crystal  space group  case  functional  result  observed
LuAu3O6  P-3m1, No. 164  -  DD-r²SCANH with spin-orbit coupling  lowest direct band-to-band transition energy minus band gap in DD-r2SCANH 0.24 eV  -
Magnéli phase tetravanadium heptoxide  -  -  hybrid DFT (HSE06)  maximum magnetic moment on an individual atom 1.48 Bohr magnetons; saturation magnetization 0.00 T; energy by which FM order is favored over the best competing order -3 meV per magnetic atom  -
NaBeAlTe3  Cc  -  r²SCAN+rVV10  formation energy -0.64 eV per atom  -
KMgB3O6  C222_1, No. 20  -  hybrid DFT (HSE06)  calculated band gap 6.15 eV  -
(0001)-oriented Zr3SeS4 surface  R-3m, No. 166  slab: large  learned potential, on a structure that it relaxed and DFT didn't  ΔE_H* (MLFF energy and relaxation, not DFT-relaxed) 1.06 eV; ΔE_O* (MLFF energy and relaxation, not DFT-relaxed) 0.56 eV; ΔE_S* (MLFF energy and relaxation, not DFT-relaxed) 1.69 eV  -
boron monophosphide (BP)  R3m, No. 160  -  hybrid DFT (HSE06)  calculated direct band gap 3.80 eV; D_calc 3.00 g/cm^3  BP (F-43m): smallest direct gap = 4.25 eV (film, photo- and electroreflectance); BP (cubic, F-43m): density = 2.97 g/cm³
Na2Y2Hg3  I4/mmm, No. 139  -  r²SCAN+rVV10, for its lowest face  surface energy 0.24 J m⁻²; electron work function 2.59 eV  -
Li6Mg5Ni14Cu4Bi16  R-3m  -  DFT (r2SCAN)  formation energy -0.12 eV per atom  -
CsNdIr4Si4  P4mm  -  DFT (r2SCAN)  D_calc 9.19 g/cm^3; energy relative to competing phases 141 meV atom⁻¹; electronic density of states at the Fermi level N(EF) 0.44 per eV per atom  -
(010)-oriented K2CdTe2 surface  Ibam, No. 72  -  r²SCAN+rVV10  E_vac − E_VBM 4.31 eV  -
Pt2Hf7N6  P-3m1, No. 164  -  DFT (r2SCAN)  formation energy -1.64 eV per atom  -
La3Ga3Mo2O12  P1, No. 1  neutral vacancy on the Ga sublattice (V_{Ga}), Ga-rich  DFT (r2SCAN)  formation enthalpy -0.48 eV  -